Calculated properties

NbNi3 (Pmmn, #59), +0.8% biaxial strain in the (010) plane; LDA (VWN); N(E) within ~0.2 eV of E_F: 0.651 states/eV per atom
Mg2Zr3O8 (C2/m, #12); SevenNet-0 (machine-learned potential); bulk modulus B_0: 110 GPa
Zr3Al3Si2C4 (P-3m1, #164), on the lattice of Ti3Al3Si2C4; r²SCAN+SOC; N(E) within ~0.4 eV of E_F: 0.244 states/eV per atom
WV2 (Fd-3m, #227); PBEsol; bulk modulus B_0: 253 GPa
KCsMg2As2 (P4mm, #99); M06-HF; calculated band gap E_g: 5.46 eV
CsInS2 (R-3m, #166); r²SCAN; average electron effective mass: 0.24 mₑ
Ta2AlC MAX phase (P63/mmc, #194), -2.4% biaxial strain in the (10-10) plane; SCAN+rVV10; V/N: 13.6 Å³/atom
TiNb5 (C2/m, #12); LAK; N(E) within ~0.2 eV of E_F: 1.403 states/eV per atom
L12-ordered Fe3Pt, -3% biaxial strain in the (111) plane; r²SCAN; lowest optical-branch frequency at the BZ center (negative for an imaginary mode): 131.7 cm-1
ZrSn2 (Cmcm, #63); PBEsol; formation enthalpy: -0.50 eV atom⁻¹
Ta2Se3 (P21/m), -3% biaxial strain in the (010) plane; PBEsol; lowest optical-branch frequency at the BZ center (negative for an imaginary mode): 82.44 cm-1
Ni2CuAl (P4/mmm, #123); LDA; N(E) within ~0.2 eV of E_F: 0.242 states/eV per atom; average Fermi velocity: 4.747 10⁵ m/s
rhombohedral Sb (R-3m, #166), +3.38% shear strain between [1-100] and [0001]; optB88-vdW; N(E) within ~0.2 eV of E_F: 0.067 states/eV per atom; strain energy: 3.113 meV/atom; shear stress σ_s: 0.928 GPa
Pt4Pd6LiNi (I4/mmm, #139); PBEsol; lowest optical-branch frequency at the BZ center (negative for an imaginary mode): 63.43 cm-1
Nb3W (Pm-3n, #223), +2.25% shear strain between [001] and [110]; PBEsol; lowest optical-branch frequency at the BZ center (negative for an imaginary mode): 101.6 cm-1
AlNb2B6 (P6/mmm, #191), on the lattice of MgNb2B6; PBEsol; N(E) within ~0.2 eV of E_F: 0.253 states/eV per atom
RhRu3 (P63/mmc, #194); PBEsol (remark: doubtful); N(E) within ~0.2 eV of E_F: 0.924 states/eV per atom
VFeRhPt (Pmmm), +1% uniaxial strain along [001]; r²SCAN (remark: doubtful); lowest optical-branch frequency at the BZ center (negative for an imaginary mode): 114.5 cm-1
NaY2AgSe4 (P2/m, #10), at 2 GPa; r²SCAN; a: 7.023 Å; unit cell dimension b: 4.095 Å; lattice parameter c: 7.080 Å; density: 5.419 g/cc; nearest-neighbor distance averaged over all atoms: 2.861 Å; shortest Ag nearest-neighbour distance: 2.898 Å
Co6ZnGaSn4 (P6/mmm, #191); PBEsol; a: 5.089 Å; lattice parameter c: 8.417 Å; density: 8.476 g/cc; nearest-neighbor distance averaged over all atoms: 2.551 Å
FeRhCoSi (F-43m), -2% uniaxial strain along [001]; HSE12s; calculated band gap E_g: 0.00 eV
CuAl2-type CuIn2 (I4/mcm); r²SCAN; lowest optical-branch frequency at the BZ center (negative for an imaginary mode): 68.67 cm-1
CaAuAl (P-62m, #189); PBEsol; ρ(300 K): 19.6 μΩ-cm
K2ScInCl6 (R-3, #148); LDA; V/N: 27.8 Å³/atom
Au3InSnBi (R3, #146); optB88-vdW (remark: doubtful: it includes the strain energy of another functional's geometry); formation enthalpy: -0.07 eV atom⁻¹
GaAl2BN4 (P3m1, #156); r²SCAN-L; average electron effective mass: 0.32 mₑ
Ba4SnSiS8 (Pm, #6); PBEsol; G_Hill: 15.04 GPa; Young's modulus E in the Hill approximation: 38.89 GPa; frequency of the highest optical mode at Γ in the computed cell: 514.7 cm-1; isotropic Poisson ratio (VRH): 0.293; speed of sound (longitudinal, polycrystalline): 3.527 km s⁻¹; polycrystalline transverse sound velocity: 1.907 km s⁻¹
SrYAuSTe2 (Cmcm, #63); PBEsol; V/N: 26.4 Å³/atom
SrMgAg5 (I-4m2); r²SCAN; a: 7.265 Å; lattice parameter c: 5.485 Å; density: 7.472 g/cc; nearest-neighbor distance averaged over all atoms: 2.842 Å; shortest Sr nearest-neighbour distance: 3.146 Å; longest Sr bond length in the first coordination shell: 3.389 Å
MgTiZnGa (Pmmm); PET-MAD-S 1.6 (machine-learned potential); formation enthalpy: -0.28 eV atom⁻¹
Na2AgAuF4 (Pm, #6); SOGGA; V/N: 13.6 Å³/atom
rock-salt YSe (Fm-3m, #225); PBEsol; V/N: 23.0 Å³/atom; vs measured: volume = 23.19 Å³/atom (diffraction)